Simulation summary

chalcopyrite CuGaS2 ((001) biaxial strain, ε = +1.5%) was studied in HSE (remark: without LO-TO splitting), where its maximum zone-center phonon frequency (no LO-TO splitting) equals 357 cm⁻¹. As measured, unstrained CuGaS2 (chalcopyrite, I-42d) has a highest zone-centre phonon of 372 cm⁻¹ (Raman spectroscopy).